Hg4BeS4Te (Imm2, No. 44) by HSE06 hybrid DFT => formation energy -0.33 eV atom⁻¹
Cs2KAlH6 (Fm-3m, No. 225) by HSE06 hybrid DFT => calculated band gap Eg 3.92 eV
N (P-1, No. 2), at p = 2 GPa by rVV10 (remark: doubtful: the cell isn't fully relaxed; without LO-TO splitting) => highest Γ-point phonon frequency 2368 1/cm; vs experiment: N2 (Pa-3) at ambient pressure: highest zone-centre phonon = 2328 cm⁻¹ (Raman)
Nb2Co (I4/mcm, No. 140), (110)-plane biaxial strain: +3%, cell clamped out of plane by r2SCAN meta-GGA => DOS within ~0.2 eV of EF 0.959 states/eV per atom, energy difference ΔE with respect to the unstrained lattice 36.40 meV per atom, average of the two in-plane principal stresses (tension taken as positive) 11.68 GPa